Calculated properties

Crystal & Space group & Case & Functional & Remark & Result & observed \\
\hline
Ti$_6$IrCu & Pm-3 & - & SevenNet-l3i5 (machine-learned potential) & - & G$_{Hill}$ 40.74 GPa; Young's modulus E in the Hill approximation 111.1 GPa; stiffness matrix element C11 201.0 GPa; stiffness matrix element C12 103.7 GPa; stiffness matrix element C44 36.18 GPa; VRH Poisson's ratio 0.364 & - \\
L21 MnRh$_2$Si & - & - & RPA@PBEsol & doubtful: it includes the strain energy of another functional's geometry & heat of formation -0.65 eV atom⁻¹ & - \\
Hg$_4$MnSe$_4$Te & I-4 & - & DFT (PBEsol) & - & magnetization M 0.50 Bohr magnetons per atom & - \\
Zr2Co3NiSi4 & C222 & - & DFT (PBEsol) & without LO-TO splitting & highest optical phonon frequency at Γ 509 cm^-1 & - \\
Au2Cu & Fmmm & I4/mmm order & optB88-vdW & - & D(E) averaged from about 0.4 eV below to about 0.4 eV above E$_F$ 0.276 states/eV per atom & - \\
Mg6TiS8 & Fm-3m & - & DD-RSH-CAM & - & calculated minimum direct band gap 3.132 eV; median of the optical transition energies 8.386 eV & - \\
MnFe$_7$ & I4/mmm & [100]–[001] shear strain: +5.4% & r2SCAN meta-GGA & - & magnetization M 2.07 Bohr magnetons per atom & - \\
CaAuAg$_3$ & I4mm & using the CaAuCd$_3$ cell parameters & r2SCAN meta-GGA & - & bulk elastic modulus 37 GPa & - \\
ZrWSn$_2$S$_8$ & C2/m & - & PET-OMAD-S (machine-learned potential) & - & G$_{Hill}$ 21.15 GPa; Young's modulus E in the Hill approximation 51.79 GPa; VRH Poisson's ratio 0.224; speed of sound (longitudinal, polycrystalline) 3.564 km s⁻¹; transverse wave speed c$_T$ in a polycrystalline solid 2.125 km s⁻¹; Debye temperature from elastic constants 247.3 K & - \\
Nb$_2$Co$_2$GaBi & I-42d & - & HSE06 hybrid DFT & - & Debye temperature from elastic constants 390.2 K & - \\
BiSe$_2$ & C2/m & -3.6% strain applied along the [010] axis & rev-vdW-DF2 & - & mean atomic volume 27.2 Å³ per atom & - \\
TiWPt$_2$Si$_2$ & P2$_1$/m & - & MS0 & - & spectral reflectance at 589 nm 49.43 %; real part of the complex refractive index at 589 nm 3.694; extinction coefficient k at 589 nm 2.681; real part of the complex refractive index at 193 nm 2.096; extinction coefficient k at 193 nm 2.295 & - \\
Rb$_2$KAs & P6$_3$/mmc & - & LAK & doubtful: it includes the strain energy of another functional's geometry & heat of formation -0.40 eV atom⁻¹ & - \\
Ga2AlPTe3 & Cm & - & DFT (PBEsol) & - & lowest ω$_{opt}$(Γ) (< 0 if imaginary) 32.91 cm^-1 & - \\
CuSiF$_6$ & P-1 & - & DFT (PBEsol) & - & magnetization M 0.12 Bohr magnetons per atom & - \\
NbCr$_2$Se$_5$S & Cm & -0.5% strain applied along the [010] axis & PBEsol+DMFT & - & largest local d moment surviving at long times in the paramagnet 2.765 Bohr magnetons; maximum equal-time d-shell moment 3.106 Bohr magnetons & - \\
Hf2SiGe & Pmmm & - & PET-OMAD-S (machine-learned potential) & - & heat of formation -0.53 eV atom⁻¹ & - \\
VWB$_4$ & Pmmm & +2% strain applied along the [100] axis & r2SCAN meta-GGA & - & D(E) averaged from about 0.2 eV below to about 0.2 eV above E$_F$ 0.414 states/eV per atom; strain energy E$_s$ 5.541 meV per atom; uniaxial stress (tension positive) 10.69 GPa & - \\
Pb6S2SeTe3 & Pmmm & -1.5% biaxial strain in the (001) plane & HSE06 hybrid DFT & - & mean atomic volume 30.7 Å³ per atom & - \\
Mg$_2$Hg$_6$S$_5$Se$_3$ & P3m1 & -2.4% (11-20) biaxial strain & DFT (PBEsol) & - & strain energy E$_s$ 6.174 meV per atom; average in-plane stress (tensile positive) -1.538 GPa & - \\
NaLiSnF6 & P312 & - & r2SCAN meta-GGA & - & electron effective mass 0.75 m_0 & - \\
Fe$_6$IrSi & R-3m & - & HSE12 & - & mean atomic volume 12.8 Å³ per atom & - \\
HgWO$_4$ & I4$_1$/a & - & WC & - & calculated band gap 2.07 eV & - \\
LaCuO$_3$ & R-3c & +2% strain applied along the [11-20] axis & BEEF-vdW & - & D(E) averaged from about 0.2 eV below to about 0.2 eV above E$_F$ 0.294 states/eV per atom; strain energy E$_s$ 2.882 meV per atom; uniaxial stress (tension positive) 2.938 GPa & - \\
CdMg7S5Se3 & P3m1 & - & SevenNet-0 (machine-learned potential) & without LO-TO splitting & highest optical phonon frequency at Γ 345 cm^-1 & - \\
MnRh4Au & P-1 & - & r2SCAN meta-GGA & - & mean atomic volume 14.4 Å³ per atom & - \\
Nb$_3$VSe$_{10}$ & Pm & +2% (001) biaxial strain & r2SCAN+D3(BJ) & - & ε$_{zz}$ (z normal to the (001) plane) -2.593 % & - \\
Ir$_3$Fe$_3$Pt & Cmcm & - & PBEsol+DMFT & - & calculated band gap 0.00 eV & - \\
MgTiGa2 & P4/mmm & - & TM & - & mean atomic volume 15.9 Å³ per atom & - \\
PtAl & P6$_3$/mmc & - & PET-OMat-S (machine-learned potential) & - & G$_{Hill}$ 27.57 GPa; Young's modulus E in the Hill approximation 77.85 GPa; stiffness matrix element C11 152.8 GPa; stiffness matrix element C12 148.8 GPa; stiffness matrix element C13 99.01 GPa; stiffness matrix element C33 367.2 GPa & - \\
C18H22Al2O4Se2 & P-1 & at 1 GPa & HSE06+D3 & - & lattice parameter a 7.027 Å; b 7.906 Å; c-axis length 9.509 Å; theoretical density 1.745 g/cm³; mean NN distance 1.184 Å; minimum first-shell coordination distance d$_{min}$ of Se 1.892 Å & C18H22Al2O4Se2 (P-1): a = 7.582, b = 7.859, c = 9.786 Å (single crystal, 163 K, single-crystal X-ray diffraction, on the paper's own axes) \\
CdSnN2 & I-42d & - & r2SCAN meta-GGA & - & calculated band gap 0.00 eV & - \\